Computed values

## hcp Re (space group P63/mmc), -1.5% biaxial strain in the (10-10) plane
EAM (force field) results
lowest Γ-point phonon frequency excluding acoustic modes (imaginary reported as negative): 125.7 cm-1

## fluorite-type PtSn2, -1.5% [111] uniaxial strain
DFT-PBEsol results
phonon-limited basal-plane resistivity at room temperature: 11.50 uOhm cm
phonon contribution to the c-axis resistivity at room temperature: 11.76 uOhm cm
electron-phonon interaction constant lambda: 0.338
electron mean free path at room temperature: 13.57 nm

## rock-salt AgBr
DFT-PBEsol results
νH: 0.406
polycrystalline longitudinal sound velocity: 3.133 km s⁻¹
polycrystalline shear wave velocity: 1.248 km s⁻¹
Debye temperature (elastic): 148.3 K
experiment: Poisson's ratio = 0.401 (isotropic-solid value), longitudinal speed of sound = 2.9 km/s, Debye temperature = 144 K (298 K, calorimetric, fitted to room-temperature data)

## YNiSb (space group F-43m), at 3 GPa
B3LYP results
calculated bandgap energy: 0.96 eV

## LaAgSb2 (space group P4/nmm)
DFT-PBEsol results
second-order elastic constant C44: 39.29 GPa
νH: 0.284
polycrystalline longitudinal sound velocity: 3.847 km s⁻¹
polycrystalline shear wave velocity: 2.114 km s⁻¹
Debye temperature (elastic): 238.3 K
experiment: Debye temperature = 260 K (layered tetragonal Sb-square-net structure, single crystal, calorimetric, relaxation calorimetry)

## 3C-SiC, +1% [110] uniaxial strain
PBE+D3 results
remark: doubtful
volume: 10.4 Å³/atom
experiment: unstrained SiC (F-43m): volume = 10.35 Å³/atom (diffraction)

## Li2CN2 (space group I4/mmm)
GW (G₀W₀@PBE) results
calculated bandgap energy: 5.84 eV

## tetragonal LiInO2
WC results
volume: 11.1 Å³/atom